Calculations on KBe2F5 (space group C2) (+0.5% uniaxial strain along [001]) with r2SCAN yield a volume of 12.9 A^3/atom.
Calculations on EuSrTi2O6 (space group I-42m) with PBEsol yield a volume of 11.7 A^3/atom.
Calculations on orthorhombic CuCoRu₂Ta₄ (space group Amm2, no. 38) with PET-OMat-S (machine-learned potential) yield a volume of 15.5 A^3/atom.
Calculations on tetragonal NbO₂ (niobium(IV) oxide) (space group I4₁/amd, no. 141) with PBEsol yield a volume of 11.6 A^3/atom. Experimentally, NbO2 (I41/a) has a volume of 11.59 Å³/atom (diffraction).
With HSE06, we obtain for NbS (space group P-6m2) a volume of 15.2 A^3/atom. Experimentally, it has a volume of 15.55 Å³/atom (diffraction).
Calculations on rhombohedral H₄PbPCl₃ (space group R3, no. 146) with SCAN+rVV10 yield a volume of 19.3 A^3/atom.
Calculations on trigonal In₃NAs₂ (space group P3m1, no. 156) (at 3 GPa) with r2SCAN yield a volume of 23.0 A^3/atom.
With SevenNet-0 (machine-learned potential), we obtain for VCrB2 (space group Pm) a volume of 8.7 A^3/atom.
Calculations on monoclinic C₂N₄O₄S₃ (space group C2/c, no. 15) with r2SCAN+D3(BJ) yield a volume of 14.9 A^3/atom. In experiments on it, the volume is 15.61 Å³/atom (293 K, diffraction).
Calculations on tetragonal CHN (at 1 GPa) with HSE06+D3 yield a volume of 12.3 A^3/atom.
Calculations on orthorhombic MoLiPO (space group Pmma, no. 51) (+2.4% biaxial strain in the (100) plane) with r2SCAN yield a volume of 14.8 A^3/atom.
With PBEsol, we obtain for triclinic Sn₃Ba₈GeP₈ (space group P1, no. 1) (-2.4% biaxial strain in the (001) plane) a volume of 29.1 A^3/atom.
With optPBE-vdW, we obtain for Hf3Pt (space group Pm-3n) a volume of 19.8 A^3/atom.
Calculations on tetragonal Al₃InAs₄ (space group I4/mmm, no. 139) with GFN1-xTB (tight binding) yield a volume of 16.8 A^3/atom.
With HISS+SOC, we obtain for C54 titanium digermanide (space group Fddd, no. 70) (+2% uniaxial strain along [100]) a volume of 15.7 A^3/atom. Experimentally, unstrained TiGe2 (Fddd) has a volume of 15.97 Å³/atom (diffraction).
Calculations on tetragonal In₂PtPdZr₂Mg₂ (space group P4̄m2, no. 115) with SCAN+rVV10 yield a volume of 18.7 A^3/atom.